First-principles data

Calculations on SrLaMn2O6 [I4/mmm] with r²SCAN yield an energy of formation of -2.84 eV/atom.
With r2SCAN+rVV10, we obtain for Ruddlesden-Popper strontium orthotitanate a volume of 13.5 Å³/atom. In experiments on Sr2TiO4 (I4/mmm), the volume is 13.58 Å³/atom (diffraction).
With r2SCAN+rVV10, we obtain for Rb2KAcCl6 [Fm-3m] a theoretical least direct gap of 5.17 eV.
Calculations on Ba$_4$CuFe$_3$O$_{12}$ [Im$\bar{3}$m] with r2SCAN+U yield a largest atomic moment of 3.38 μB, a magnetisation of 0.48 T, a size of the spin polarisation at Fermi level of 27 % and a lead of parallel spins over the best other order of 34 meV per magnetic atom.